Simulation summary

Within HSE06, Na$_2$S$_2$Zn (space group P4$_2$/mcm, no. 132) is found to have a theoretical bandgap energy of 3.25 eV.
half-Heusler MgCuBi (space group F-43m) was studied in PBE, where its net spin moment equals 0.00 μ_B/atom.
Within r²SCAN, Hf2AsTe (space group R3m) is found to have a mean atomic volume of 21.8 Å³/atom.
Within r²SCAN, Na2H(BH4) (space group Pmc21) is found to have a net spin moment of 0.00 μ_B/atom.
Within r²SCAN, CaN$_2$Pb (space group R$\bar{3}$m, no. 166) is found to have a mean atomic volume of 14.3 Å³/atom.
Within PBE, quartz (silicon dioxide) (space group P3$_1$21, no. 152) is found to have a net spin moment of 0.00 μ_B/atom.
Within PBE, CoCr$_3$Pt$_4$ (space group P4/mmm, no. 123) is found to have a largest local moment of 2.63 μ_B, a J$_s$ of 0.00 T, an absolute DOS spin polarization at E$_F$ of 0.0 % and an energy of the lowest non-ferromagnetic order relative to the ferromagnetic state of -230 meV per magnetic atom.
hexagonal Y2O2S (space group P-3m1) was studied in HSE06, where its B (HSE06) equals 126 GPa, its shear modulus calculated with the HSE06 hybrid functional equals 71 GPa and its E (HSE06) equals 179 GPa.
Within HSE06, PtS$_2$ (platinum(IV) sulfide) (space group Fd$\bar{3}$m, no. 227) is found to have a theoretical minimum direct band gap of 2.22 eV.
Measurements on CsPbCl3 (Pm-3m) find a volume of 35.22 Å³/atom (diffraction). Within PBE, orthorhombic CsPbCl3 (space group Pnma) is found to have a mean atomic volume of 35.6 Å³/atom.
Within r²SCAN+U, CoAl3O6 (space group R3) is found to have a net spin moment of 0.00 μ_B/atom.
Ni$_2$Ta$_3$Te$_4$ (space group P2/m, no. 10) was studied in r²SCAN+rVV10, where its mean atomic volume equals 22.1 Å³/atom.